Formula; Space group; System; Theory; Remark; Result; experimental value
ordered In0.2Ga0.2Al0.6As (1 0 0); Imm2; 8.1 Å thick film; DFT-PBEsol; -; surface energy 0.71 J/m2; -
hexagonal GeSb2Te4; R-3m; (10-11) surface, 11.2 Å film; DFT-PBEsol; -; theoretical band gap 0.00 eV; -
Heusler AlMn2V; -; gallium-on-aluminum substitution, 25% Ga doping; RPBE; doubtful; "net spin moment of the cell 7.979 μB; largest spin moment on one atom 1.586 μB"; -
Co2PtAl; Pmmm; -; SevenNet-l3i5 (machine-learned potential); -; volume 12.7 Å³/atom; -
Co2Ni3Si10; C2/m; -; DFT-PBE; -; density of states within about 0.4 eV of the Fermi level 0.207 states/eV per atom; -
Ru2Hf3; P-3; cobalt-on-ruthenium substitution (8-fold site), substitution level 1/12; DFT-r2SCAN; -; density of states within about 0.4 eV of the Fermi level 0.761 states/eV per atom; -
FeNi3 (1 0 0); Pmmn; 6.0 Å thick film; PW91; -; "density of states within about 0.2 eV of the Fermi level 1.146 states/eV per atom; spin polarisation near the Fermi level -70.94 %; largest spin moment on one atom 2.917 μB"; -
ordered HfGe0.5Si1.5 (1 0 0); C2; 6.6 Å thick film; DFT-PBEsol; -; work function 4.14 eV; -
Co3Se4; C2/m; -; PET-OMat-S (machine-learned potential); -; volume 16.1 Å³/atom; volume = 16.40 Å³/atom (diffraction)
SnPbGe2; R3m; (11-20) surface, 6.7 Å film; DFT (LDA); -; theoretical band gap 0.00 eV; -
α-cristobalite SiO2; P41212; Ga substituting for Si, 25% Ga; DFT-PBEsol; -; "theoretical widest gap near the Fermi level 5.020 eV; theoretical gap between filled and empty levels 0.000 eV"; undoped SiO2 (quartz, P3121): band gap = 9.0 eV (approximate)
ordered ZnSi0.25Ge0.75N2; P1; -; PET-MAD-S 1.6 (machine-learned potential); -; bulk modulus 170 GPa; -
ordered In0.5Al0.5Se0.5Te0.5; P3m1; sheet, 1 layer thick; PBE0@PBE; doubtful; electron affinity 3.54 eV; -
Sc3InN4; Pm-3m; neutral In-on-Sc antisite, 32-atom cell, from the pure elements; PET-OMat-S (machine-learned potential); -; defect formation energy 4.46 eV; -
niobium phosphide (1 1 0); I41md; 8.2 Å thick film; DFT-r2SCAN; -; ionization energy 3.95 eV; -
Ca4OF6; P42/nmc; -; BLYP; doubtful: it includes the strain energy of another functional's geometry; energy of formation -3.87 eV/atom; -
Si3C; C2/m; B substituting for C, 12.5% B; DFT-PBE; -; density of states within about 0.4 eV of the Fermi level 0.104 states/eV per atom; -
Ge3Si3P4As2; -; selenium-on-arsenic substitution (next to 2 Ge and 1 Si) in a sheet, substitution level 1/6; PET-OMat-S (machine-learned potential); -; substitution energy -0.06 eV; -
Mn2AlAs; P21; (100) surface, 14.1 Å film; DFT (LDA); doubtful: it includes the strain energy of another functional's geometry; surface energy 1.93 J/m2; -
Ga2InN3; Imm2; -; MACE-MPA-0 (machine-learned potential); -; energy of formation -0.32 eV/atom; -
K4I3Cl; Im-3m; -; DFT-r2SCAN; -; energy of formation -1.84 eV/atom; -
beta-lutetium pyrosilicate (1 1 0); -; 15.9 Å thick film; DFT-PBE; -; electron affinity 2.44 eV; -
rocksalt tin telluride; -; neutral antisite tin on the tellurium sublattice, 32 atoms per supercell; DFT-PBEsol; -; "mean outward shift of the defect site's first shell of neighbours -0.088 Å; largest shift of a host atom 0.088 Å"; -
ordered Hf0.5Zr0.5S2; C2/m; sheet, layer count 2; PBE0@PBE; -; theoretical band gap 2.63 eV; -
copper(II) selenide (1 1 0); F-43m; 7.6 Å thick film; PBE+D4; -; density of states within about 0.2 eV of the Fermi level 0.941 states/eV per atom; -
L12 GaFe3 (1 1 1); -; 4.2 Å thick film; DFT-r2SCAN; -; "density of states within about 0.2 eV of the Fermi level 0.785 states/eV per atom; spin polarisation near the Fermi level -57.06 %; largest spin moment on one atom 2.885 μB"; -
NiCoSi2 (0 1 0); Pmn21; 10.4 Å thick film; PET-OMat-S (machine-learned potential); -; surface energy 2.36 J/m2; -
silver copper sulfide; Cmcm; neutral antisite sulfur on the silver sublattice, 24-atom supercell, referenced to the pure elements; DFT-PBEsol; -; defect formation energy 0.65 eV; -
B2PN; P-4m2; -; DFT-HSE06; -; "theoretical widest gap near the Fermi level 1.361 eV; theoretical gap between filled and empty levels 1.361 eV"; -
GeSi2N4 (0 1 0); P21/m; 7.4 Å thick film; DFT-PBEsol; -; "mean distance to the nearest neighbour 1.708 Å; distance between the film's outermost nuclei 6.515 Å; shortest distance between two atoms 1.610 Å"; -
calcium diantimonide (1 0 0); Cmcm; 6.8 Å thick film; DFT-PBEsol; -; surface energy 0.79 J/m2; -
W2GaCuO8; P2; neutral tungsten-site vacancy (6-fold site), 24-atom supercell, referenced to the pure elements; DFT-PBEsol; doubtful; defect formation energy 11.76 eV; -